First-principles data

Formula  Symmetry  Functional  Remark  ΔEf [eV atom⁻¹]  observed
WSTe  P-3m1  rev-vdW-DF2  -  -0.41  -
Ba2GeSSe2Te  Pm  PBEsol  -  -1.31  -
KNa2Nb3S9 (potassium sodium niobium sulfide)  P3m1  PET-OMat-S+D3(BJ) (machine-learned potential)  -  -0.95  -
CdO6Si2Zn  Cm  PW91  doubtful: it includes the strain energy of another functional's geometry  -1.91  -
CLi2Sr2Te  Pmn2_1  MACE-MPA-0 (machine-learned potential)  doubtful: it relaxed to a cell whose proportions differ from the given one's by over 8%  -0.31  -
germanium dioxide  P6_422  LDA  doubtful: it includes the strain energy of another functional's geometry  -1.67  GeO2 (P3121): formation enthalpy = -550 kJ/mol (298 K, thermochemical tables)
In4GaTe5 (indium gallium telluride)  R-3m  PBE  -  -0.28  -
Sr4Ca4Sn3Ge (strontium calcium tin germanide)  Pm  revTPSS  doubtful: it includes the strain energy of another functional's geometry  -0.71  -
CaBi2  Cmcm  optB88-vdW  -  -0.62  -
ZrWC2 (zirconium tungsten carbide)  P-6m2  PBE  doubtful: it includes the strain energy of another functional's geometry  -0.42  -
Ti-Cu compound TiCu  Pnma  PBE  -  -0.05  TiCu (P4/nmm): formation enthalpy = -22.2 kJ/mol, or -0.115 eV/atom (powder, calorimetry)
Ni4FePt3  I4/mmm  PBEsol  -  -0.11  -